Computed values

tetragonal InPd4Y5(101) slab (No. 123), 6.9 Å film by PBEsol+DMFT → max. long-lived d moment (PM state) 0.017 μ_B, largest instantaneous d-shell magnetic moment 0.787 μ_B, effective mass enhancement 1.006
K3ScH4F2 (P-1) by DD-RSH-CAM → calculated band gap Eg 6.59 eV
orthorhombic CoAc4Cl5(100) slab (No. 71), 4.0 Å film by r2SCAN → ionization energy 2.61 eV
trigonal AgPt2Mg6(10-10) slab (No. 164), 11.9 Å film by HSE12 → calculated band gap Eg 0.00 eV
ferberite (WFeO4) (No. 13), (001) slab, 9.8 Å film by LDA → DOS near EF (about ±0.2 eV) 0.521 states/eV per atom, spin polarization near the Fermi level -100 %, largest local magnetic moment (spin contribution) 3.453 μ_B
rhombohedral Co5Te6(10-11) slab (No. 148), 5.4 Å film by MACE-MPA-0 (machine-learned potential) → surface energy σ 0.38 J/m2
Zr8In4Al3Ga (I4/mmm) by r2SCAN → DOS near EF (about ±0.4 eV) 0.583 states/eV per atom, mixing enthalpy with respect to P4/mmm Zr2InAl and P4/mmm Zr2InGa 1.877 meV/atom
CsO (Cmce), (110) surface, 10.6 Å film by PET-OMAD-S (machine-learned potential) → surface energy σ 0.21 J/m2
MgPSe3, Te_{Se} in a sheet, 1 in 24 by LDA → ionization energy 6.00 eV
triclinic Al4In2AsSb5 (No. 1), neutral As_{Sb} (site 1 of 5), 24-atom cell by r2SCAN → calculated maximum gap around the Fermi energy 0.737 eV, calculated HOMO-LUMO gap 0.737 eV
tetragonal ZnRh2Ge (No. 123) by r2SCAN → unit cell dimension a 3.004 Å, cell parameter along the c axis 6.015 Å, ρ 10.52 g/cc, mean nearest-neighbour (NN) spacing 2.585 Å, shortest interatomic distance 2.568 Å
Ag4ZnCdAl2Te8 (C2) by r2SCAN → ρ 5.622 g/cc, mean nearest-neighbour (NN) spacing 2.679 Å, unit cell dimension a 8.978 Å, lattice parameter b 12.35 Å, cell parameter along the c axis 8.972 Å, ∠(a, c) of the conventional cell 90.05 deg
1T-HfTe2 (P-3m1) by HSEsol → DOS near EF (about ±0.4 eV) 0.138 states/eV per atom
tetragonal Sn2V5Ti (No. 115), Al_{Sn}, 1 in 8 by HSE06 → energy of substitution -0.21 eV
cubic In2Ni6N (No. 225), Sn_{In}, 1 in 8 by SOGGA → DOS near EF (about ±0.4 eV) 0.620 states/eV per atom
tetragonal Al4GaAg3La2 (No. 115), neutral V_{La}, 30-atom cell, from the pure elements by r2SCAN → formation energy 4.26 eV
Cs2PtF6 (P-3m1), Sr substituting for Cs, 25% Sr by PBE0 → calculated HOMO-LUMO gap 3.946 eV, net spin magnetization integrated over the cell 1 μ_B, largest local magnetic moment (spin contribution) 0.543 μ_B
trigonal GaIrSrO6(11-20) slab (No. 149), 7.7 Å film by r2SCAN → mean nearest-neighbour (NN) spacing 1.892 Å, distance between the top and bottom atomic planes of the slab 8.068 Å, shortest interatomic distance 1.686 Å
tetragonal Pt2YGe2 (No. 129) by r2SCAN → unit cell dimension a 4.287 Å, cell parameter along the c axis 10.04 Å, ρ 11.24 g/cc, mean nearest-neighbour (NN) spacing 2.623 Å, shortest interatomic distance 2.420 Å
cubic BiNb3 (No. 223), Sb_{Bi}, 1 in 8 by r2SCAN → unit cell dimension a 5.342 Å, mean dopant-site bond length (CN = 12) 2.956 Å, atomic volume change ΔΩ/Ω0 -0.502 %
monoclinic Bi4Pt2Rh (No. 12) by r2SCAN → formation energy -0.25 eV atom⁻¹
Ca2InGaN2 (P4mm), neutral H interstitial, 24-atom cell, from the pure elements by r2SCAN → formation energy -0.37 eV
A15 PtV3 (No. 223), Mo_{V}, 1 in 24 by HSE06 → energy of substitution 0.68 eV
Sb4O5Br2 (P21/c), neutral Br vacancy, 44-atom cell by DD-PBE0 (remark: doubtful) → calculated maximum gap around the Fermi energy 1.985 eV; vs expt.: undoped Sb4O5Br2 (P21/c): band gap = 3.4 eV (powder, UV-vis absorption edge)
2H-BaNiO3 (P63/mmc), Rh substituting for Ni, 1 in 6 by OFR2 → net spin magnetization integrated over the cell 0.998 μ_B, largest local magnetic moment (spin contribution) 0.620 μ_B
tetragonal Fe5V4Nb (No. 123) by PBEsol → lowest Γ-point phonon frequency excluding acoustic modes (imaginary reported as negative) 70.02 1/cm
BiIn3Ba, thin film exposing the (100) face, about 7 Å thick, with Al for the outermost In by SOGGA (remark: doubtful) → DOS near EF (about ±0.2 eV) 0.728 states/eV per atom
tetragonal CuIrMg4 (No. 123) by PBEsol → DOS near EF (about ±0.2 eV) 0.304 states/eV per atom, Voigt–Reuss–Hill shear modulus 44.97 GPa, E_VRH 110.9 GPa, single-crystal elastic constant C11 132.4 GPa, single-crystal elastic constant C12 62.80 GPa, single-crystal elastic constant C13 52.89 GPa
Y2C electride (R-3m) by r2SCAN → mean Fermi speed 2.291 10⁵ m/s
SiSbSe3, neutral Se_{Si} in a sheet, 30-atom cell, from the pure elements by r²SCAN+SOC (remark: doubtful: it includes the strain energy of another functional's geometry) → formation energy 2.11 eV
MoSi2-type PdTi2 by OFR2 → DOS near EF (about ±0.4 eV) 0.745 states/eV per atom
Cr4AgZnTe2Se6 (R3m) by PBEsol → DOS near EF (about ±0.4 eV) 0.303 states/eV per atom, spin polarization near the Fermi level 64.72 %, largest local magnetic moment (spin contribution) 2.930 μ_B, mixing enthalpy with respect to F-43m Cr4AgZnTe8 and F-43m Cr4AgZnSe8 15.34 meV/atom